First-principles data

formula	space group	case	method	remark	result	expt.
Pb2ZrTiO6	#25	(100)-plane biaxial strain: +0.5%	DFT (PBEsol)	-	a-axis length 3.988 Å; unit-cell parameter b 7.974 Å; cell length c 4.285 Å; D_calc 7.914 g/cc; avg. NN distance r_NN 2.033 Å; distance from oxygen to the closest atom in its first coordination shell 1.762 Å	-
ZrSn3S8	#166	-	PET-OMat-S (machine-learned potential)	-	mean atomic volume 24 Å3/atom	-
SO6I2	#15	-	PBE+D3(BJ)	-	a-axis length 15.31 Å; unit-cell parameter b 4.715 Å; cell length c 9.953 Å; D_calc 4.235 g/cc; avg. NN distance r_NN 1.720 Å; β (conventional cell) 123.6 °	-
K2TaNbO6	#160	-	DFT (PBE)	-	average electron effective mass 0.62 m_0	-
Li2Pt4BiAsO8	#99	-	r2SCAN meta-GGA	-	average electron effective mass 0.43 m_0	-
CuGaS2	P3m1	-1% biaxial strain in the (10-10) plane	DFT (PBE)	-	computed E_gap 0.0 eV	unstrained CuGaS2 (chalcopyrite, I-42d): band gap 2.4 eV
ordered In1.5Al0.5O3	#146	-	HSE06@PBE	-	computed E_gap 3.1 eV	-
ordered Hg0.5Zn0.5Te	#160	(0001)-plane biaxial strain: +1%	rev-vdW-DF2	without LO-TO splitting	highest Γ-point phonon frequency 167 cm^-1	-
Al3AsBi2	#156	using the Al3AsSb2 cell parameters	r2SCAN meta-GGA	-	lowest zone-center optical phonon frequency (negative if imaginary) 31.56 cm^-1	-
NbAs	I41md	-	rev-vdW-DF2	-	mean atomic volume 18 Å3/atom	volume 17.39 Å³/atom (diffraction)
ordered SnS1.5Se0.5	#44	-	DFT (PBEsol)	-	mean atomic volume 24 Å3/atom	-
ordered Mg0.5Zn0.5O	#156	(0001)-plane biaxial strain: +1%	PBE+D3(BJ)	-	computed E_gap 1.8 eV	Mg0.5Zn0.5O (alloy): band gap 4.5 eV (film)